Computed values

formula	symmetry	system	functional	remark	result	observed
Ga3InP2As2 (010) surface	Cm	4.0 Å film	r2SCAN	-	avg. NN distance r_NN 2.349 Å; z_max − z_min of the slab's atomic positions 2.737 Å; closest atom–atom distance 2.283 Å	-
W3NbS4Te4	Pm	Se incorporated on the S sublattice (site 2 of 4), 1 in 8	HSE06+D3(BJ)	doubtful: the cells may differ in a second way, such as a distortion that only some of them made, so their differences needn't come from the stated change	electronic DOS in a window of about ±0.4 eV centered on the Fermi energy 0.236 states/eV per atom	-
In5N3P2 (11-20) surface	R3m	3.7 Å film	r2SCAN	-	avg. NN distance r_NN 2.187 Å; z_max − z_min of the slab's atomic positions 3.129 Å; closest atom–atom distance 2.045 Å	-
Ni3Ge	P63/mmc	neutral Ge on the Ni site, 24-atom cell	r2SCAN	-	electronic DOS in a window of about ±0.4 eV centered on the Fermi energy 0.627 states/eV per atom	-
Al2ScSi2 (0001) surface	P-3m1	12.3 Å film	HSE12	-	WF 4.09 eV	-
Al6IrCuCo6Ag2	I4mm	-	EV93	-	electronic DOS in a window of about ±0.4 eV centered on the Fermi energy 0.629 states/eV per atom; spin polarization near the Fermi level -40.37 %; largest single-site spin moment (m_max) 1.748 μ_B	-
Mn2Cr2VTa7	I4mm	-	PET-OMat-S (machine-learned potential)	-	G_VRH 73.23 GPa; aggregate Young's modulus Y (VRH) 196.4 GPa; highest phonon frequency at q = 0 for the cell used in the calculation 269.4 cm^-1; enthalpy of mixing ΔH_mix from the P4/mmm end members V4CrMn and Ta4CrMn 24.18 meV atom⁻¹; VRH Poisson's ratio 0.341; polycrystalline longitudinal sound velocity 4.712 km/s	-
CrW8	I4/mmm	neutral W vacancy (14-fold site), 27-atom cell	r2SCAN	-	electronic DOS in a window of about ±0.4 eV centered on the Fermi energy 0.539 states/eV per atom	-
CuAg2PTe4	I-4	Pd incorporated on the Ag sublattice (site 2 of 2), 1 in 8	r2SCAN+D3(BJ)	-	energy of substitution 0.04 eV	-
Cd2TaNbO7	Cm	-	HSE06	-	theoretical band-gap energy 4.89 eV	-
TlSe-type In0.5Ga0.5Se	I4/mcm	-	r2SCAN	-	a-axis lattice constant 8.119 Å; unit cell dimension c 6.331 Å; mass per unit volume 5.451 g/cm³; avg. NN distance r_NN 2.617 Å; average distance d_avg from Se to the 2 nearest atoms 2.434 Å	a = 8.051, c = 6.317 Å (X-ray diffraction)
Ga4In2As5Sb	C2	neutral As self-interstitial, 24-atom cell, from the pure elements	PET-MAD-S 1.6 (machine-learned potential)	-	formation energy E_f 2.62 eV	-
Ti2VIr3	P4/mmm	(110) surface, 8.0 Å film	r2SCAN	-	electronic DOS in a window of about ±0.2 eV centered on the Fermi energy 0.861 states/eV per atom	-
pyrite-type SiN2	-	Mg incorporated on the Si sublattice, 1 in 16	PBEsol	-	energy of substitution 4.55 eV	-
Bi2MnMgS4Cl2	C2/m	neutral Cl self-interstitial, 30-atom cell	BEEF-vdW	not the ground state	total magnetic moment per cell 14 μ_B; largest single-site spin moment (m_max) 4.298 μ_B	-
MnRbI3	P63/mmc	Al incorporated on the Mn sublattice, 1 in 6	PBEsol+DMFT	-	largest long-lived d-shell local moment in the paramagnetic state 4.871 μ_B; largest instantaneous d-shell magnetic moment 4.884 μ_B	-
TlOCl	Pmmn	-	HSEsol	-	theoretical band-gap energy 1.91 eV	-
Au4Pd2Ca	I4/mmm	-	HSE06	doubtful: it includes the strain energy of another functional's geometry	ΔH_f -0.45 eV per atom	-
CuZrGe	Pnma	Hf incorporated on the Zr sublattice, 1 in 8	HSEsol	-	electronic DOS in a window of about ±0.4 eV centered on the Fermi energy 0.312 states/eV per atom	-
W2MoSe2S2Te2	Cm	-	LDA	doubtful: it includes the strain energy of another functional's geometry	enthalpy of mixing ΔH_mix from the Cm end members W2MoS4Te2 and W2MoSe4Te2 12.61 meV atom⁻¹	-
FeSr2O3	Immm	neutral Kr interstitial, 30-atom cell	PBEsol	-	electronic DOS in a window of about ±0.4 eV centered on the Fermi energy 0.409 states/eV per atom; spin polarization near the Fermi level -85.78 %; total magnetic moment per cell 14 μ_B; largest single-site spin moment (m_max) 3.022 μ_B	-
RuPS (001) surface	P21/c	5.4 Å film	BLYP	-	WF 4.77 eV	-
reidite (ZrSiO4)	I41/a	-	MACE-MPA-0 (machine-learned potential)	-	G_VRH 93.27 GPa; aggregate Young's modulus Y (VRH) 244.7 GPa; elastic stiffness constant C11 375.3 GPa; elastic stiffness constant C12 154.8 GPa; elastic stiffness constant C13 150.1 GPa; elastic stiffness constant C33 302.4 GPa	ZrSiO4 (zircon, I41/amd): shear modulus = 108.92 GPa (single crystal, 298 K, Hill average from single-crystal elastic constants, ultrasonic pulse), Young's modulus = 195 GPa (ceramic, 298 K, monolithic, average of four samples, flexure load-deflection)
Pd2YLa	P4/mmm	-	HSE06	-	electronic DOS in a window of about ±0.4 eV centered on the Fermi energy 0.627 states/eV per atom	-